DFT results

Experiment gives the (110) surface of GaP (F-43m) an ionisation energy of 6.01 eV ((110) face).
Q: What does DFT (PBE) give for a (110) slab of gallium phosphide (slab thickness = 13.6 Å)?
A: The ionisation energy is 5.3 eV.

Task: estimate the PBE0@PBE result for ordered W0.25Mo0.75Se1.25Te0.75 (P3m1, trigonal).
Answer: theoretical largest gap near EF 1.607 eV and theoretical HOMO-LUMO gap 1.607 eV

Task: estimate the DFT (PBE) result for alpha-hafnium nitride chloride (remark: doubtful: it includes the strain energy of another functional's geometry).
Answer: formation energy from the elements -1.9 eV/atom

Q: What does r2SCAN meta-GGA give for neutral interstitial La in hexagonal lanthana (O-rich limit, 30-atom supercell)?
A: The E_f is 14.4 eV.

Q: What does DFT (PBE) give for Nb substituting for Ta in TaNi3 (Pmmn) (1 in 8)?
A: The lattice parameter a is 4.251 Å, the b lattice parameter is 5.115 Å, the unit cell dimension c is 4.554 Å, the mean dopant–neighbour distance over the 12 closest atoms is 2.609 Å and the relative change in volume per atom is 0.020 %.

Q: What does DFT (PBE) give for the (001) surface of CsAlBr4 (Pnma) (10.3 Å film)?
A: The theoretical minimum direct band gap is 4.303 eV.

Task: estimate the r2SCAN meta-GGA result for neutral antisite Ge on the Sn sublattice (site 1 of 2) in SnSi2Ge3 (P3m1, trigonal) (pure-element reservoirs, 48-atom supercell).
Answer: E_f -0.3 eV

Q: What does DFT (PBE) give for a neutral Lu vacancy in LuAl3O6 (R3) (40-atom cell)?
A: The total spin moment ms of the cell is 2.999 Bohr magnetons and the maximum spin magnetic moment on a single atom is 0.396 Bohr magnetons.

Q: What does DFT (PBE) give for a (010) slab of GaAl2PAs2 (Imm2, orthorhombic) (slab thickness = 18.0 Å)?
A: The mean nearest-neighbour distance is 2.413 Å, the separation of the film's two opposite outermost atomic planes is 16.50 Å and the minimum interatomic distance is 2.353 Å.

Q: What does HSE06@PBE give for a neutral O-site vacancy in InAlO3 (R3c, rhombohedral) (cell size N_atoms = 40)?
A: The theoretical largest gap near EF is 2.511 eV and the theoretical HOMO-LUMO gap is 2.511 eV.

Q: What does r2SCAN+D3(BJ) give for Mo2ReS3Se3 (Cm, monoclinic)?
A: The V/N is 19 Å3/atom.

Q: What does DFT (PBEsol) give for the (11-20) surface of Ga3AsSb2 (P3m1) (8.5 Å film)?
A: The specific surface energy is 0.5 J/m2.

Task: estimate the PBEsol+D3 result for the (100) surface of Al3PSb2 (Imm2) (10.5 Å film) (remark: doubtful: it includes the strain energy of another functional's geometry).
Answer: specific surface energy 0.8 J/m2

Q: What does DFT (PBEsol) give for ScInGa2O6 (P-3m1, trigonal)?
A: The lattice parameter a is 3.308 Å, the unit cell dimension c is 11.87 Å, the mass density is 5.835 g cm⁻³, the mean nearest-neighbour distance is 1.979 Å and the minimum interatomic distance is 1.910 Å.

Task: estimate the DFT-LDA result for Pb substituting for Li in LiOH (P4/nmm) (under -1% of biaxial strain in the (001) plane, 1 in 8).
Answer: theoretical largest gap near EF 1.371 eV and theoretical HOMO-LUMO gap 0.000 eV

Task: estimate the DFT (PBEsol) result for a (100) slab of α-TiPt (slab thickness = 11.4 Å).
Answer: work function φ 4.1 eV